DFT results

According to DFT-LDA, wurtzite CdSe (P6₃mc, no. 186) (-1% biaxial strain in the (10-10) plane) has a volume of 27.3 Å³/atom. Experimentally, unstrained CdSe (P63mc) has a volume of 28.05 Å³/atom (diffraction). According to DFT (PBEsol), MnNiO2 (Cmmm) (at 4 GPa) has a volume of 9.2 Å³/atom. According to r²SCAN+rVV10, scheelite-type SrMoO4 (I41/a) (+1.5% biaxial strain in the (100) plane) has a volume of 14.6 Å³/atom. Experimentally, unstrained SrMoO4 (I41/a) has a volume of 14.55 Å³/atom (diffraction). At the BEEF-vdW level, HfSeTe (P3m1, no. 156) (at 3 GPa) shows a volume of 26.4 Å³/atom. According to r²SCAN+D3(BJ), BiPO₄ (Cmcm, no. 63) has a volume of 13.2 Å³/atom. As measured, BiPO4 (P21/m) has a volume of 13.44 Å³/atom (diffraction). According to LAK, B₂NP (P-4m2, no. 115) has a volume of 8.7 Å³/atom. At the DFT-LDA level, Ti₄Si₃GeTe₄ (I-42m, no. 121) shows a volume of 17.9 Å³/atom. At the AM05 level, Mo₄SiC₂P (P-6m2, no. 187) shows a volume of 12.4 Å³/atom. At the r2SCAN meta-GGA level, CaYRh₂ (Cmmm, no. 65) shows a volume of 19.8 Å³/atom. According to r2SCAN meta-GGA, CuAl₇ (Pmmm, no. 47) has a volume of 15.3 Å³/atom. According to DFT (PBEsol), AlNbO₄ (F-43m, no. 216) has a volume of 23.7 Å³/atom. At the r²SCAN+rVV10 level, MnS2 (R-3m) shows a volume of 18.7 Å³/atom. Measurements on MnS2 (Pa-3) find a volume of 18.76 Å³/atom (diffraction). According to rVV10, ordered Cd₀.₂₅Hg₀.₇₅O (Pm, no. 6) has a volume of 16.2 Å³/atom. At the DFT (PBEsol) level, Ca₂Si₃GeO₁₀ (P-1, no. 2) shows a volume of 10.4 Å³/atom. According to r2SCAN meta-GGA, Mg₂PdH₄ (I4/mmm, no. 139) has a volume of 9.0 Å³/atom. According to r2SCAN meta-GGA, Sr₂TaNbO₇ (Cm, no. 8) has a volume of 17.8 Å³/atom. At the r²SCAN0 level, Cd₃Te₂Se (Cm, no. 8) shows a volume of 32.6 Å³/atom. According to HSE06 hybrid DFT, α-B (R-3m, no. 166) has a volume of 7.2 Å³/atom. In the lab, it shows a volume of 7.32 Å³/atom (diffraction). According to r2SCAN meta-GGA, Al₃InPAsSb₂ (Cm, no. 8) has a volume of 26.6 Å³/atom. According to vdW-DF-cx, Mo₂IrCuAl₂ (F222, no. 22) has a volume of 14.9 Å³/atom. According to GFN1-xTB (tight binding), zinc-blende GaAs has a volume of 24.1 Å³/atom. Experimentally, it has a volume of 22.59 Å³/atom (diffraction). According to rigid-ion Morse (force field), ordered Mg₀.₈Zn₀.₂O (R-3m, no. 166) (+1.6% biaxial strain in the (0001) plane) has a volume of 9.6 Å³/atom. At the DFT-LDA level, Ag₃AuCu₂Sn₂ (Amm2, no. 38) shows a volume of 16.4 Å³/atom. According to DFT-LDA, cotunnite-type PbF₂ has a volume of 14.8 Å³/atom. Experimentally, it has a volume of 15.91 Å³/atom (diffraction). According to PET-OMAD-S (machine-learned potential), Sr₃In₂As₄ (C2/m, no. 12) has a volume of 29.7 Å³/atom. At the optB86b-vdW level, MoNb₃C₂N₂ (P3m1, no. 156) shows a volume of 11.0 Å³/atom. At the vdW-DF2 level, RbMg₄Sb₃ (P4/mmm, no. 123) (at 2 GPa) shows a volume of 30.8 Å³/atom. At the rev-vdW-DF2 level, N (C2/c, no. 15) (-2% uniaxial strain along [001]) shows a volume of 21.0 Å³/atom. At the r2SCAN meta-GGA level, NaRbZnS₂ (P3m1, no. 156) shows a volume of 26.2 Å³/atom. At the HSE06 hybrid DFT level, Cd₃MgS₂Se₂ (R3m, no. 160) shows a volume of 26.5 Å³/atom. According to HSE06 hybrid DFT, Ta5W (P-3m1) has a volume of 17.7 Å³/atom. According to GAM, HfNb₂CN₂ (Immm, no. 71) has a volume of 11.3 Å³/atom.